CaMnSiH (P4/nmm, no. 129) / DFT-r2SCAN (remark: the magnetic order is undecided) / largest atomic moment: 2.57 μB / magnetisation: 0.00 T / size of the spin polarisation at Fermi level: 0.00 % / lead of parallel spins over the best other order: -1.7 meV per magnetic atom
TiNi14Si (C2/m) / DFT-r2SCAN / largest atomic moment: 0.73 μB / magnetisation: 0.42 T / size of the spin polarisation at Fermi level: 54 % / lead of parallel spins over the best other order: 5 meV per magnetic atom
Th4Fe4AlSi3 (P4mm, no. 99) / DFT-r2SCAN / largest atomic moment: 0.96 μB / magnetisation: 0.00 T / size of the spin polarisation at Fermi level: 0.00 % / lead of parallel spins over the best other order: -174 meV per magnetic atom
Ca10NiCr9O38(O2) (C2) / r2SCAN+U (remark: the magnetic order is undecided) / largest atomic moment: 1.83 μB / magnetisation: 0.06 T / lead of parallel spins over the best other order: 0.0 meV per magnetic atom
Sc4Zr3Ta4C8 (C2/m) / DFT-r2SCAN (remark: the magnetic order is undecided) / largest atomic moment: 0.09 μB / magnetisation: 0.04 T / size of the spin polarisation at Fermi level: 7 %
NiRh2Zn (Fm-3m, no. 225) / DFT-r2SCAN / largest atomic moment: 1.16 μB / magnetisation: 0.51 T / size of the spin polarisation at Fermi level: 17 % / lead of parallel spins over the best other order: 47.9 meV per magnetic atom
NaGdGe28Te6Se24 (P1, no. 1) / DFT-r2SCAN (remark: the magnetic order is undecided) / largest atomic moment: 7.00 μB / magnetisation: 0.05 T / lead of parallel spins over the best other order: 0.0 meV per magnetic atom
iron diantimonide (Pnnm, no. 58) / DFT-r2SCAN / largest atomic moment: 2.16 μB / magnetisation: 0.08 T / size of the spin polarisation at Fermi level: 21 % / lead of parallel spins over the best other order: -17 meV per magnetic atom
Mg2Cr8Ir4Pd9Ag (P4/mmm, no. 123) / DFT-r2SCAN / largest atomic moment: 2.96 μB / lead of parallel spins over the best other order: -271 meV per magnetic atom
CsCl-type CoGa / DFT-r2SCAN / largest atomic moment: 0.72 μB / magnetisation: 0.00 T / size of the spin polarisation at Fermi level: 0.00 % / lead of parallel spins over the best other order: -39 meV per magnetic atom
NiPt (P-3m1, no. 164) / DFT-r2SCAN / largest atomic moment: 1.11 μB / magnetisation: 0.00 T / size of the spin polarisation at Fermi level: 0.00 % / lead of parallel spins over the best other order: -8 meV per magnetic atom [lab value: Ni0.5Pt0.5 (alloy, Fm-3m): ordered moment 0.28 μB (for Ni, magnetic diffuse neutron scattering); NiPt (disordered, Fm-3m): saturation moment per atom 0.25 μB (disordered, vibrating sample magnetometer)]
TiPd5In4 (Cmmm, no. 65) / DFT-r2SCAN (remark: the magnetic order is undecided) / largest atomic moment: 0.34 μB / magnetisation: 0.00 T / size of the spin polarisation at Fermi level: 0.00 % / lead of parallel spins over the best other order: -1 meV per magnetic atom